With DFT-HSE06, we obtain for Rh4MgCa3N4 (space group I-42m) a theoretical band gap of 0.00 eV. With DFT-r2SCAN, we obtain for ZrBaN2 (space group P4/nmm) a theoretical band gap of 1.47 eV. Experiment gives ZrBaN2 (P4/nmm) a band gap of 1.97 eV (polycrystal, optical absorption edge).